formula, symmetry, system, method, remark, result, expt.
Sc5In2N7, "C2/m, #12", "(001)-plane biaxial strain: -2.25%, cell clamped out of plane", r²SCAN, doubtful, hole effective mass mh* harmonically averaged over directions 0.619 m_e, -
NiSnO2Cl2, -, "two-dimensional (2D) nanosheet, +1.5% uniaxial strain along the shortest lattice vector, other dimensions fixed", revPBE, doubtful, vacuum work function 5.01 eV, -
WFeB, "Fmmm, #69", -, PET-OMat-S (machine-learned potential), -, ΔHf -0.11 eV per atom, -
CdZn3Se4, "Cm, #8", under an applied pressure of 12 GPa, PBE, -, hole effective mass mh* harmonically averaged over directions 0.299 m_e, -
MoW, "P4/mmm, #123", -, PET-OMat-S (machine-learned potential), without LO-TO splitting, maximum zone-center phonon frequency (no LO-TO splitting) 262 cm-1, -
PtS2, -, "two-dimensional (2D) nanosheet, cell parameters taken from PtSe2", r²SCAN, -, theoretical lowest direct bandgap 1.698 eV, -
ScCu2InO4, P-3m1, -, PBEsol, -, average volume per atom 13.1 Å^3/atom, -
CuBr2, P-3m1, -, rev-vdW-DF2, -, lowest Γ-point phonon frequency excluding acoustic modes (imaginary reported as negative) 48.54 cm-1, -
BiSbGa2Te6, -, "two-dimensional (2D) nanosheet, under an in-plane biaxial strain of +3%", LDA, doubtful, IP 5.13 eV, -
PbGe15, "P3m1, #156", -, r²SCAN, -, mass per unit volume 5.639 g/cm3; ⟨dNN⟩ 2.480 angstrom; cell length a 4.049 angstrom; cell parameter along the c axis 26.90 angstrom; ⟨d⟩ from the Pb site to its 4 NNs 2.649 angstrom, -
ZrTiO4, "P-4m2, #115", under an applied pressure of 8 GPa, PBEsol, -, cell length a 3.447 angstrom; cell parameter along the c axis 5.044 angstrom; mass per unit volume 5.628 g/cm3; ⟨dNN⟩ 1.977 angstrom; min. Zr–1NN distance 2.007 angstrom; longest Zr–neighbour distance in the first coordination sphere 2.007 angstrom, "ZrTiO4 (orthorhombic, Pbcn) at ambient pressure: density = 5.15 g/cm³ (theoretical density from unit cell)"
Ca3Cu2O4Cl2, "I4/mmm, #139", -1.2% uniaxial strain parallel to [001], PBEsol, -, D(E) averaged from about 0.4 eV below to about 0.4 eV above EF 0.143 states/eV per atom; strain energy per atom 0.385 meV/atom; longitudinal stress in uniaxial tension (+) or compression (−) -0.803 GPa, -
In3Al5Sb8, "Cm, #8", -, PBEsol, -, CBM effective mass 0.05 m_e, -
WMo3S6Se2, "Cm, #8", under an applied pressure of 1.5 GPa, PBE+D3(BJ), doubtful, CBM effective mass 0.51 m_e, -
ZrTiN2, "P2/m, #10", -, PBEsol, -, average volume per atom 10.6 Å^3/atom, -
HfNb, "P21/m, #11", -, vdW-DF, -, lowest Γ-point phonon frequency excluding acoustic modes (imaginary reported as negative) 65.71 cm-1, -
TiO2, "P3221, #154", cell parameters taken from GeO2, PET-OMAD-S+D3(BJ) (machine-learned potential), -, lowest Γ-point phonon frequency excluding acoustic modes (imaginary reported as negative) 130.6 cm-1, -
SiGe7, P-43m, -, PBEsol, -, bulk modulus 72 GPa, -
Hf2ZrCN2, "P3m1, #156", -, PET-OMAD-S (machine-learned potential), -, ΔHf -1.69 eV per atom, -
Pb2FeCoO6, "Fm-3m, #225", -, LDA, -, average volume per atom 10.6 Å^3/atom, -
CuSnO2, "P4mm, #99", "+3% strain along [100], no Poisson relaxation", PBE+D3(BJ), doubtful, strain energy per atom 6.211 meV/atom, -
phenacite-type Ge3N4, -, "(0001)-plane biaxial strain: +3%, cell clamped out of plane", PET-OMAD-S (machine-learned potential), -, strain energy per atom 29.01 meV/atom; mean in-plane stress σ∥ (positive = tensile) 11.76 GPa, -
1T-NbTe2, "P-3m1, #164", "(0001)-plane biaxial strain: +3%, cell clamped out of plane", vdW-DF-C09, -, theoretical Eg 0.00 eV, "unstrained NbTe2 (C2/m): band gap = 0 eV (a metal, no gap)"
ZrWSn2Se4S4, "C2/m, #12", under biaxial strain of +0.75% in the (100) plane, r²SCAN, -, longest Zr–neighbour distance in the first coordination sphere 2.700 angstrom; strain perpendicular to the (100) plane -0.604 %, -